Calculated properties

Hf$_4$NbN$_5$ [R-3m]
functional: SCAN
density of states within about 0.2 eV of the Fermi level: 0.293 states/eV per atom

Co [Fm-3m]
functional: DFT-PBE
density of states within about 0.2 eV of the Fermi level: 1.167 states/eV per atom
mean Fermi velocity: 3.760 10⁵ m/s
spin polarisation near the Fermi level: -73.91 %
largest spin moment on one atom: 1.772 μB
experiment: Co (cubic close-packed (fcc), nanocrystalline, Fm-3m): ordered moment 1.8 μB (film, 21.6 nm, for Co, 300 K, SQUID magnetometry)

A15 Ti$_3$Hg
functional: DFT-PBE
density of states within about 0.2 eV of the Fermi level: 0.882 states/eV per atom

ordered Hf$_{0.25}$Zr$_{0.75}$N [P-6m2], -0.75% equibiaxial strain in (0001)
functional: DFT-PBEsol
remark: doubtful: the k-mesh, or the interpolation on it, may be too coarse
density of states within about 0.2 eV of the Fermi level: 0.288 states/eV per atom

Au [R-3m]
functional: DFT-PBEsol
density of states within about 0.2 eV of the Fermi level: 0.291 states/eV per atom
mean Fermi velocity: 12.70 10⁵ m/s

Fe$_3$Ga [Fm-3m], at the lattice parameters of Fe$_3$Si
functional: DFT-PBE
density of states within about 0.2 eV of the Fermi level: 0.802 states/eV per atom
mean Fermi velocity: 2.558 10⁵ m/s
spin polarisation near the Fermi level: -29.71 %
largest spin moment on one atom: 2.319 μB
experiment: unstrained Fe3Ga (Fm-3m): ordered moment 1.7 μB (for Fe)

Co2HfSi2 [I4/mmm]
functional: rSCAN
density of states within about 0.2 eV of the Fermi level: 0.457 states/eV per atom

TaTi$_2$C$_3$ [Immm]
functional: DFT-PBE
density of states within about 0.2 eV of the Fermi level: 0.272 states/eV per atom

calcite-type VBO$_3$, nonmagnetic calculation
functional: vdW-DF-C09
density of states within about 0.2 eV of the Fermi level: 1.324 states/eV per atom
energy relative to the ferromagnetic start: 725.4 meV per V atom

Fe$_5$Mn$_3$ [Im-3m]
functional: DFT-PBE
density of states within about 0.2 eV of the Fermi level: 1.165 states/eV per atom
spin polarisation near the Fermi level: 50.69 %
largest spin moment on one atom: 2.137 μB

PtPdSi$_2$ [Pmn2$_1$], +2% equibiaxial strain in (010)
functional: TPSS
density of states within about 0.2 eV of the Fermi level: 0.287 states/eV per atom

NiCuAl$_3$ [P3m1], at 5 GPa
functional: rSCAN
density of states within about 0.2 eV of the Fermi level: 0.184 states/eV per atom

PbGe7 [P3m1]
functional: DFT-PBE
density of states within about 0.2 eV of the Fermi level: 0.150 states/eV per atom

Hf3Nb3C4 [P3m1], at 4 GPa
functional: DFT (LDA)
density of states within about 0.2 eV of the Fermi level: 0.599 states/eV per atom

BaTiTe$_3$ [Pm]
functional: DFT-PBE
remark: doubtful
density of states within about 0.2 eV of the Fermi level: 0.282 states/eV per atom

TiMoTe4, sheet, +2% uniaxial strain along a shortest lattice vector
functional: DFT (LDA)
density of states within about 0.2 eV of the Fermi level: 0.747 states/eV per atom

BiTiO$_3$ [R3m]
functional: TPSS
density of states within about 0.2 eV of the Fermi level: 0.635 states/eV per atom

Ni4SiGe3 [I4mm]
functional: DFT (r2SCAN)
density of states within about 0.2 eV of the Fermi level: 0.300 states/eV per atom

Ir$_3$ZnN [Pm-3m]
functional: WC
density of states within about 0.2 eV of the Fermi level: 0.776 states/eV per atom

Al [Im-3m]
functional: rev-vdW-DF2
density of states within about 0.2 eV of the Fermi level: 0.426 states/eV per atom
mean Fermi velocity: 16.40 10⁵ m/s

ordered Si$_{0.5}$Sn$_{0.5}$ [Fm-3m]
functional: optB88-vdW
density of states within about 0.2 eV of the Fermi level: 0.571 states/eV per atom
mean Fermi velocity: 12.30 10⁵ m/s
shear modulus (Hill average): 23.31 GPa
Young's modulus (Hill average): 61.23 GPa
energy relative to the R-3m structure: 184.3 meV/atom
Poisson's ratio (Hill average): 0.313

RuNbN$_2$ [P3m1]
functional: DFT-PBE
density of states within about 0.2 eV of the Fermi level: 0.420 states/eV per atom

KCaWNbO6 [F-43m], 2.5 GPa
functional: DFT (r2SCAN)
density of states within about 0.2 eV of the Fermi level: 0.231 states/eV per atom

ordered Ta$_{0.2}$Nb$_{0.8}$C [Amm2]
functional: rSCAN
density of states within about 0.2 eV of the Fermi level: 0.802 states/eV per atom